Simulation summary

r²SCAN predicts that TaPtGa (No. 216) has a density of 13.58 g/cm³, an energy above competing phases of -90 meV/atom and a cohesive energy of 6.18 eV/atom. r2SCAN+rVV10 predicts that the (110) facet of PtGe$_2$ (No. 58) has a surface energy of 1.24 J/m2. r²SCAN gives Li$_2$Ba$_2$LaP$_2$ (No. 166) a magnetic moment of 0.17 μB/atom. r²SCAN gives CaLa$_2$PtGe$_2$ (No. 12) a formation energy of -0.97 eV/atom. VASP (PBEsol with hybrid band edges) predicts that gallium-doped germanium with a dopant concentration of 10^19.91 cm⁻³, grown at 760 °C under a hydrogen partial pressure of 10^−1 bar and subsequently annealed at 300 °C has a log10 of the holes per cm³ of 19.91, an acceptor level of 0.00817 eV, a log10 of the compensating charge per cm³ of 12.33 and a supersaturation of -0.393 eV. r²SCAN gives the (011) facet of La$_3$Mg$_4$Ge$_4$ (No. 71) a work function of 2.35 eV. r2SCAN+rVV10 gives CsZn2AlS4 (Ima2) a computed band gap of 3.84 eV. r²SCAN gives Mg$_3$PdGe$_4$O$_{12}$ (No. 1) a density of 5.43 g/cm³, an energy above competing phases of 82 meV/atom and a cohesive energy of 4.95 eV/atom. r²SCAN predicts that Tl$_2$SnF$_6$ (No. 164) has a volume of 16.9 Å³/atom. Our DFT code (PBEsol) gives Si: silicon with 2 N, 1 Si and 1 H added, in charge state +1, structure 51d823 an energy from the start of -1.42 eV. r2SCAN+rVV10 gives Rb2Ta3SnSb4 (R-3m) a formation energy of -0.36 eV/atom. GGA-PBE predicts that AgCd$_3$Te$_4$ (No. 215) has a magnetic moment of 0.00 μB/atom. r²SCAN gives the (100) facet of ScNiSi$_3$ (No. 65) (nonmagnetic calculation) a work function of 4.64 eV. GGA-PBE predicts that the (10-11) facet of PtBe (No. 194) has a work function of 4.96 eV. VASP (PBEsol with hybrid band edges) gives GaSe (dopant: N, doping density: 10^16.5/cm³, growth: 900 °C at anion share 1) a log10 of the holes per cm³ of 12.14, an acceptor level of 0.365 eV and a supersaturation of 0.359 eV. r²SCAN gives Y$_4$MgNi$_2$In (No. 38) (remark: the magnetic order is undecided) a largest atomic moment of 0.35 μB, a magnetisation of 0.00 T, a size of the spin polarisation at Fermi level of 0.0 % and a lead of parallel spins over the best other order of -2 meV per magnetic atom. r²SCAN predicts that Rb$_2$B$_9$C$_2$N$_7$ (No. 63) has a formation energy of -1.05 eV/atom. Our DFT code (PBEsol) gives HfO2: polar orthorhombic HfO2 with 1 C and 1 La added, and 1 Hf and 2 O removed, in charge state +1, structure 3731be an energy from the start of 1.11 eV. r²SCAN predicts that Ba$_2$PbUO$_6$ (No. 14) has a formation energy of -2.92 eV/atom. GGA-PBE predicts that BaTh3Si4 (Pmmn) has a density of 7.09 g/cm³, an energy above competing phases of 25 meV/atom, a cohesive energy of 5.48 eV/atom and a states at Fermi level of 0.75 per eV per atom. r2SCAN+rVV10 gives KSiHS (No. 11) an energy above competing phases of 35 meV/atom. r2SCAN+rVV10 gives SrCl$_2$·2H$_2$O (No. 15) a depth of the self-trapped hole's level of 2.95 eV and a hole self-trapping energy of 1.09 eV. r2SCAN+rVV10 gives Ba4Ge4H (P21/m) a volume of 29.4 Å³/atom. r²SCAN predicts that Sr$_2$Ta$_2$O$_7$ (No. 74) has a volume of 13.8 Å³/atom. Measurements on Sr2Ta2O7 (Cmc21) find a volume of 13.84 Å³/atom (diffraction). r2SCAN+rVV10 predicts that Cs$_2$NaBiCl$_6$ (No. 164) has a formation energy of -1.91 eV/atom. GGA-PBEsol gives the Si(111) surface strained by −1.5% with CH$_3$ groups, F atoms and H atoms each occupying one third of the sites (remark: counted from the hydrogen-terminated face) an added surface stress of 0.0290 N/m. GGA-PBEsol predicts that CH$_3$ bound to the +0.5%-strained (111) surface of germanium has a grafting energy of 0.482 eV per site. r²SCAN gives Tb2ThNi2 (C2/m) (remark: 4f moments left out) a magnetic moment of 0.11 μB/atom. r²SCAN predicts that F|Ge2|H at −2.5% strain with 15×10¹² electrons per cm² has a Stark shift of the gap of 16 meV. r²SCAN predicts that AcPtInSn2 (P4/nmm) has a density of 9.63 g/cm³, an energy above competing phases of 127 meV/atom, a cohesive energy of 4.26 eV/atom and a states at Fermi level of 0.40 per eV per atom. Our DFT code (PBE) gives calcium on a film of 3 MgS atomic layers on (110)-oriented GaAs an electron barrier of 0.780 eV, a log10 of the density of mid-gap states of 12.62 per eV and cm² and a work of separation of 1.24 J/m². GGA-PBEsol gives cation-initiated InAs on AlIn$_3$As$_4$ under +2% strain a size of the barrier's strain of 0.274 %.